As measured, NaBaP3O9 (P212121) has a = 5.785, b = 11.055, c = 12.278 Å (diffraction, on the paper's own axes). Calculations on NaBaP3O9 (P212121) with BLYP yield a cell length a of 5.981 Å, a lattice constant b of 11.391 Å and a c-axis lattice parameter of 12.593 Å.
With MS2, we obtain for K3SmAs2S8 (C2/c) a cell length a of 10.452 Å, a lattice constant b of 19.103 Å, a c-axis lattice parameter of 8.935 Å and a β angle of 117.31 °.
With B3LYP, we obtain for Hg7InS6Cl5 (P-1) (remark: it relaxed far from the starting structure) a cell length a of 7.823 Å, a lattice constant b of 11.360 Å, a c-axis lattice parameter of 14.460 Å, a unit cell angle ∠(b, c) of 111.17 °, a β angle of 107.61 ° and a unit-cell parameter γ of 89.97 °.
Experimentally, BaCrO4 (Pnma) has a = 9.117, b = 5.526, c = 7.335 Å (powder X-ray diffraction at ambient conditions, on the paper's own axes). Calculations on hashemite (barium chromate) with LDA yield a cell length a of 8.942 Å, a lattice constant b of 5.332 Å and a c-axis lattice parameter of 7.169 Å.
Measurements on Rb (Im-3m) find a = 5.62 Å (bcc, A2, 100 K). Calculations on Rb (Im-3m) with r²SCAN0 yield a cell length a of 5.768 Å.
Experimentally, TaB2 (P6/mmm) has a = 3.097, c = 3.225 Å (C32, 66.3 at% B). Calculations on AlB2-type TaB2 (P6/mmm) with HSEsol yield a cell length a of 3.081 Å and a c-axis lattice parameter of 3.263 Å.
When NaInO2 (R-3m) is measured, a = 3.235 Å (rhombohedral delafossite, hexagonal setting). With vdW-DF-cx, we obtain for sodium indate (R-3m) a cell length a of 3.250 Å and a c-axis lattice parameter of 16.452 Å.
Experimentally, EuOs4Sb12 (Im-3) has a = 9.325 Å (single crystal, 296 K, single-crystal X-ray diffraction). With HSE06, we obtain for skutterudite EuOs4Sb12 a cell length a of 9.315 Å.
Calculations on BaLa2In2S7 (Pbam) with r²SCAN+rVV10 yield a cell length a of 11.597 Å, a lattice constant b of 12.413 Å and a c-axis lattice parameter of 4.077 Å.
Calculations on HgCdSBr (Cmmm) with r²SCAN+D3 yield a cell length a of 9.576 Å, a lattice constant b of 16.483 Å and a c-axis lattice parameter of 5.461 Å.
In experiments on ZnSb2O6 (P42/mnm), a = 4.664, c = 9.263 Å (diffraction). Calculations on zinc antimonate (P42/mnm) with PBEsol yield a cell length a of 4.692 Å and a c-axis lattice parameter of 9.330 Å.
In experiments on MgCr2O4 (Cmcm), a = 2.851, b = 9.489, c = 9.679 Å (powder, X-ray diffraction, on the paper's own axes). Calculations on CaTi2O4-type magnesium chromite with vdW-DF3-opt2 yield a cell length a of 2.801 Å, a lattice constant b of 9.547 Å and a c-axis lattice parameter of 9.704 Å.
As measured, As2S3 (P21/c) has a = 4.22, b = 9.57, c = 11.46 Å (monoclinic layered orpiment, powder XRD, on the paper's own axes). Calculations on orpiment (arsenic trisulfide) with SCAN yield a cell length a of 4.396 Å, a lattice constant b of 9.934 Å, a c-axis lattice parameter of 12.189 Å and a β angle of 110.67 °.
Experiment gives K2Mg(CO3)2 (R-3m) a = 5.154, c = 17.288 Å (single crystal, synchrotron single-crystal XRD). Calculations on K2Mg(CO3)2 (R-3m) with SCAN yield a cell length a of 5.131 Å and a c-axis lattice parameter of 17.071 Å.
Experimentally, LuMnO3 (P63cm) has a = 6.042, c = 11.37 Å (hexagonal). With rVV10, we obtain for lutetium manganite (P63cm) a cell length a of 6.062 Å and a c-axis lattice parameter of 11.548 Å.
Measurements on Li2Pt3B (P4332) find a = 6.755 Å (diffraction). With revPBE+D3, we obtain for Li2Pt3B (P4332) a cell length a of 6.701 Å.
With PBE, we obtain for K2Au2SnS4 (P-1) a cell length a of 7.493 Å, a lattice constant b of 8.477 Å, a c-axis lattice parameter of 9.547 Å, a unit cell angle ∠(b, c) of 71.00 ° and a β angle of 81.89 °.
In experiments on RhSi (P21/c), a = 4.589, b = 4.573, c = 5.524 Å (powder, on the paper's own axes). With PBE+D3, we obtain for rhodium silicide (P21/c) a cell length a of 4.571 Å, a lattice constant b of 4.576 Å, a c-axis lattice parameter of 5.513 Å and a β angle of 116.40 °.
In the lab, Ru2Si3 (Pbcn) shows a = 10.991, b = 8.905, c = 5.495 Å (diffraction, on the paper's own axes). With revTPSS, we obtain for Ru2Si3 (Pbcn) a cell length a of 10.995 Å, a lattice constant b of 8.955 Å and a c-axis lattice parameter of 5.509 Å.
As measured, PbCl2 (Pnma) has a = 7.608, b = 4.525, c = 9.03 Å (diffraction, on the paper's own axes). With r²SCAN+D4, we obtain for cotunnite (PbCl2) (Pnma) a cell length a of 7.628 Å, a lattice constant b of 4.541 Å and a c-axis lattice parameter of 9.110 Å.
In experiments on Cu2SnS3 (Cc), a = 6.66, b = 11.54, c = 6.66 Å (powder, XRD, on the paper's own axes). With r2SCAN, we obtain for mohite (dicopper tin trisulfide) a cell length a of 6.643 Å and a lattice constant b of 11.510 Å.
Experimentally, ScB2 (P6/mmm) has a = 3.146, c = 3.517 Å (AlB2 type). Calculations on AlB2-type scandium diboride with HSEsol yield a cell length a of 3.123 Å and a c-axis lattice parameter of 3.487 Å.
As measured, BaH2 (Pnma) has a = 6.81, b = 4.168, c = 7.87 Å (powder X-ray diffraction, on the paper's own axes). Calculations on BaH2 (Pnma) with vdW-DF-cx yield a cell length a of 6.680 Å, a lattice constant b of 4.117 Å and a c-axis lattice parameter of 7.766 Å.
Experiment gives YPO4 (I41/amd) a = 6.885, c = 5.982 Å. With vdW-DF-cx, we obtain for xenotime yttrium phosphate (I41/amd) a cell length a of 6.896 Å and a c-axis lattice parameter of 6.025 Å.
Measurements on YbAs (Fm-3m) find a = 5.698 Å (diffraction). Calculations on YbAs (Fm-3m) with r2SCAN yield a cell length a of 5.776 Å.
When Ni2ZrAl (Fm-3m) is measured, a = 6.123 Å (Cu2MnAl type). Calculations on Ni2ZrAl (Fm-3m) with RPBE yield a cell length a of 6.175 Å.
Experimentally, BiCu3O2(SeO3)2Cl (Pmmn) has a = 6.354, b = 9.63, c = 7.22 Å (diffraction, on the paper's own axes). With PBE0, we obtain for BiCu3O2(SeO3)2Cl francisite a cell length a of 6.361 Å, a lattice constant b of 9.671 Å and a c-axis lattice parameter of 7.352 Å.
In experiments on Cs2Sb (Pnma), a = 15.985, b = 6.319, c = 10.995 Å (diffraction, on the paper's own axes). Calculations on Cs2Sb (Pnma) with SCAN yield a cell length a of 16.334 Å, a lattice constant b of 6.428 Å and a c-axis lattice parameter of 11.220 Å.
In experiments on Fe3Al2Si4 (Cmcm), a = 3.669, b = 12.385, c = 10.147 Å (293 K, diffraction, on the paper's own axes). Calculations on Fe3Al2Si4 (Cmcm) with HSE06+D3 yield a cell length a of 3.553 Å, a lattice constant b of 11.936 Å and a c-axis lattice parameter of 9.819 Å.
As measured, Cd3As2 (I41/acd) has a = 12.6, c = 25.4 Å (tetragonal). Calculations on Cd3As2 (I41/acd) with AM05 yield a cell length a of 12.634 Å and a c-axis lattice parameter of 25.486 Å.
Calculations on BST50 (Fm-3m) with r²SCAN+D4 yield a cell length a of 7.889 Å.
Experiment gives RbCuZrSe3 (Cmcm) a = 3.895 Å (single crystal, 293 K, single-crystal X-ray diffraction, on the paper's own axes). With HSE06, we obtain for RbCuZrSe3 (Cmcm) a cell length a of 3.919 Å, a lattice constant b of 15.441 Å and a c-axis lattice parameter of 10.213 Å.